At the PBEsol+D3(BJ) level, silver cyanide (R3m, No. 160) (remark: doubtful: it relaxed to a cell whose proportions differ from the given one's by over 8%; without LO-TO splitting) shows a top optical phonon of 2206 cm⁻¹. Measurements on AgCN (R3m) find a highest zone-centre phonon of 2164 cm⁻¹ (powder, infrared spectroscopy). According to DFT (PBEsol), MgCdZn2S4 (P-42m, No. 111) (+1% biaxial strain parallel to (001)) (remark: without LO-TO splitting) has a top optical phonon of 351 cm⁻¹. At the HSE06 hybrid DFT level, titanium monosulfide (P-6m2, No. 187) (remark: without LO-TO splitting) shows a top optical phonon of 396 cm⁻¹. According to HSE06+D3, magnesium metastannate (P21/m, No. 11) (remark: without LO-TO splitting) has a top optical phonon of 776 cm⁻¹. At the r2SCAN meta-GGA level, HgZn4Se4Te (Imm2) (remark: without LO-TO splitting) shows a top optical phonon of 222 cm⁻¹. According to DFT (PBEsol), NbTa2W3 (Cmm2, No. 35) (remark: without LO-TO splitting) has a top optical phonon of 216 cm⁻¹. According to r2SCAN meta-GGA, BaMg2Sb2 (I4/mmm, No. 139) (remark: without LO-TO splitting) has a top optical phonon of 268 cm⁻¹. According to r2SCAN meta-GGA, Y2C electride (R-3m) (remark: without LO-TO splitting) has a top optical phonon of 401 cm⁻¹.